How well do first-principles methods describe Rb2Cr4O13 (P21/c)?

Volume
- calculated, r2SCAN meta-GGA: 16.94 Å³/atom
- lab: 16.96 Å³/atom (diffraction)